## zinc-blende SnSi
DFT-PBEsol results
calculated band gap: 0.48 eV

## Bi₃SbTe₆ (Cm), neutral antisite Bi on the Te sublattice (site 4 of 6), 30-atom supercell, elemental reference states
MACE-MPA-0+D3(BJ) (machine-learned potential) results
formation energy: 0.54 eV

## In3Ga3Se2Te4 (Cm), Sb substituting for Te (site 2 of 4), 1 in 12
DFT (LDA) results
remark: doubtful: it includes the strain energy of another functional's geometry
substitution energy: 1.24 eV

## (101) defect stannite zinc indium selenide surface, d_slab = 10.2 Å
HSE06@PBE results
calculated band gap: 1.92 eV
observed: ZnIn2Se4 (I-42m): band gap = 1.82 eV (film, 293 K, optical absorption)

## LaRu2P2 (I4/mmm), (101) surface, 3.8 Å film
MACE-MPA-0 (machine-learned potential) results
surface energy: 1.37 J/m2

## VNbTaN₃ (P3m1)
DFT-PBE results
density of states within about 0.4 eV of the Fermi level: 0.150 states/eV per atom

## GaLi₂, thin film exposing the (010) face, thickness ≈ 9 Å, Pd substituted for the outermost Li
DFT-PBE results
calculated band gap: 0.00 eV

## GeSiO4 (P-421m), (100) surface, 8.6 Å film
vdW-DF-C09 results
electron affinity: 5.61 eV

## (112̄0) AlAuTe₂ surface (P3m1), d_slab = 8.8 Å
DFT (LDA) results
ionization energy: 5.22 eV

## cesium hexachlorotellurate (Cs₂TeCl₆) (Fm3̄m)
PET-MAD-S 1.6 (machine-learned potential) results
formation energy: -1.55 eV/atom

## Mo₂SSe₃ (P3m1)
PBE+D3(BJ) results
lattice constant a: 3.242 Å
lattice constant c: 12.54 Å

## nickel monosilicide (NiSi), thin film exposing the (010) face, thickness: approx. 8 Å
DFT-PBEsol results
density of states within about 0.2 eV of the Fermi level: 0.298 states/eV per atom

## (0001) chi-Co₃W surface, d_slab = 4.1 Å
DFT-PBE results
surface energy: 2.60 J/m2

## ZnSn₃O₄ (Pmm2)
r2SCAN+D3(BJ) results
remark: doubtful: it includes the strain energy of another functional's geometry
formation energy: -1.38 eV/atom

## NaCdSb (Pnma), neutral Cd-on-Na antisite, 24-atom cell, from the pure elements
vdW-DF-C09 results
remark: doubtful: it includes the strain energy of another functional's geometry
formation energy: 1.60 eV

## BiSbTe₃ (P2₁/m), two-dimensional structure, number of layers: 2
r2SCAN+D3(BJ) results
ionization energy: 5.05 eV

## m-hafnium dioxide, Hf-site Si, substituted fraction x = 1/8
DFT-PBEsol results
lattice constant a: 5.063 Å
lattice constant b: 5.044 Å
lattice constant c: 5.304 Å
mean distance from the doped site to its 7 nearest neighbours: 2.030 Å
change in volume per atom: -2.610 %

## (100) GaTiSb surface (Fdd2), d_slab = 6.6 Å
DFT-PBE results
remark: doubtful: it includes the strain energy of another functional's geometry
surface energy: 1.14 J/m2

## MgZn3F8 (Immm)
DFT-PBEsol results
calculated widest gap near the Fermi level: 4.013 eV
calculated gap between filled and empty levels: 4.013 eV

## (001) rock-salt scandium mononitride surface, d_slab = 13.6 Å
DFT-PBE results
density of states within about 0.2 eV of the Fermi level: 0.015 states/eV per atom

## Ga₂InAlO₆ (Cm)
DFT-PBE results
density: 5.422 g/cm³
mean distance to the nearest neighbour: 1.898 Å
lattice constant a: 12.52 Å
lattice constant b: 3.131 Å
lattice constant c: 6.069 Å
β of the conventional cell: 103.7 °

## (100) ScCsF₄ surface (I4̄m2), d_slab = 4.1 Å
optB88-vdW results
ionization energy: 7.99 eV

## Sn₂GeSiO₈ (Pm), Sn-site Al (site 2 of 2), dopant: Al, 12.5%
DFT-PBE results
lattice constant a: 4.543 Å
lattice constant b: 3.009 Å
lattice constant c: 9.211 Å
mean distance from the doped site to its 6 nearest neighbours: 1.944 Å
change in volume per atom: -1.565 %

## low cristobalite (silicon dioxide), (001) surface plane, d_slab = 10.6 Å
PBE+D3(BJ) results
ionization energy: 8.10 eV
observed: SiO2 (amorphous): ionisation energy = 9.4 eV